Heusler GaMnRu₂ in Fm3̄m
functional: RPBE
spin magnetic moment μ_S on the manganese atom: 2.68 μB

rock-salt SrS
functional: r2SCANh
calculated band-gap energy: 3.5 eV
experiment: band gap = 4.1 eV

CsB₃O₅ in P2₁2₁2₁
functional: vdW-DF-cx
formation energy from the elements: -2.5 eV/atom

corundum-type Nb₂Mg₄O₉
functional: BLYP
remark: of the electrons alone, at long wavelengths
refraction index: 2.00
optical birefringence: 0.0191

Ba2BiFeS5 in Pnma
functional: AM05
average volume per atom: 26 Å3/atom
experiment: volume = 26.52 Å³/atom (293 K, diffraction)

AuCdCsS₂ in Cmme
functional: r2SCAN0
average volume per atom: 29 Å3/atom
experiment: volume = 27.93 Å³/atom (diffraction)

MoI₂ in Cmce
functional: vdW-DF3-opt2
lattice parameter a: 15.693 angstrom
unit-cell parameter b: 12.574 angstrom
c-axis lattice parameter: 12.570 angstrom
experiment: a = 15.803, b = 12.562, c = 12.562 Å (diffraction, on the paper's own axes)

tetragonal InTlSe₂
functional: B3LYP
formation energy from the elements: -0.7 eV/atom

AlB2-type MgB2 in P6/mmm
functional: PBE0
remark: without LO-TO splitting
highest phonon wavenumber at q = 0 (without LO–TO splitting): 744 cm⁻¹

α-Sn in Fd-3m
functional: DFT-r2SCAN
bulk modulus: 43 GPa
experiment: bulk modulus = 42.5 GPa (semiconducting form)

alpha-MoNa₂O₄
functional: rVV10
formation energy from the elements: -2.2 eV/atom
experiment: formation enthalpy = -1468.1 kJ/mol (298 K)

AuBe5-type ZrNi5 in F-43m
functional: HSE06+D3
average volume per atom: 12 Å3/atom

Cr₂Ca₃Si₃O₁₂ in Ia3̄d
functional: DFT-HSE06
lattice parameter a: 12.002 angstrom
experiment: a = 11.97 Å (uvarovite)

zinc-blende ZnS in F4̄3m
functional: DFT-HSE06
average volume per atom: 20 Å3/atom
experiment: volume = 20.51 Å³/atom (diffraction)

spinel Cr₂FeS₄
functional: DFT-PBEsol
lattice parameter a: 9.695 angstrom
experiment: a = 9.989 Å (180 K, high-resolution synchrotron powder diffraction)

B1 LiH
functional: r2SCAN0
remark: of the electrons alone, at long wavelengths
refraction index: 1.92
optical birefringence: 0.000
experiment: refractive index = 1.9 (prism indices at 436-589 nm extrapolated to infinite wavelength)

W₂BiEuO₉ in Pnma, on the r2SCAN structure
functional: DFT-HSE06
calculated band-gap energy: 2.7 eV

Na2Ti2Sb2O in I4/mmm
functional: BEEF-vdW
formation energy from the elements: -1.1 eV/atom

face-centered cubic Au
functional: revPBE
average volume per atom: 18 Å3/atom
experiment: volume = 16.88 Å³/atom (293 K, diffraction)

MoBr₃ in Pmmn
functional: r2SCAN+D4
remark: in its own antiferromagnetic order
net spin moment: 0.0 μB per atom

Zn₂Ca in Imma
functional: rev-vdW-DF2
average volume per atom: 21 Å3/atom

NaSb in P2₁/c
functional: DFT-r2SCAN
formation energy from the elements: -0.5 eV/atom
experiment: formation enthalpy = -66.2 kJ/mol (at 298 K)

SrHI3O9 in P21/c
functional: DFT-HSE06
lattice parameter a: 7.119 angstrom
unit-cell parameter b: 16.345 angstrom
c-axis lattice parameter: 7.451 angstrom
β: 92.61 °

CeNaP₂Se₆ in P2₁/c, on the r2SCAN+rVV10 structure
functional: LC-ωPBE
calculated smallest direct band-gap energy E_g,dir: 7.77 eV

chalcopyrite CdSiP₂
functional: vdW-DF2
remark: without LO-TO splitting
highest phonon wavenumber at q = 0 (without LO–TO splitting): 422 cm⁻¹

zinc-blende ZnTe, on the r2SCAN+rVV10 structure
functional: G0W0 from PBE
calculated smallest direct band-gap energy E_g,dir: 2.34 eV
experiment: band gap = 2.3 eV (bulk)

BiAgP₂Se₆ in R3̄
functional: optB86b-vdW
formation energy from the elements: -0.2 eV/atom

orthorhombic CaGeO₃ perovskite
functional: SCAN
elastic stiffness c33: 342 GPa
elastic stiffness c44: 131 GPa
elastic stiffness c66: 147 GPa

Sr₂V₃O₁₈Se₅ in Pnma
functional: DFT (LDA)
average volume per atom: 13 Å3/atom
experiment: volume = 14.57 Å³/atom (293 K, diffraction)

Hg₃AsS₄Cl in P6₃mc
functional: r2SCAN+D3
average volume per atom: 24 Å3/atom

hcp Re
functional: revPBE+D3
average volume per atom: 15 Å3/atom
experiment: volume = 14.71 Å³/atom (diffraction)

Gd₂O₃ in Ia3̄
functional: PBE+D3
spin magnetic moment μ_S on the gadolinium atom: 6.79 μB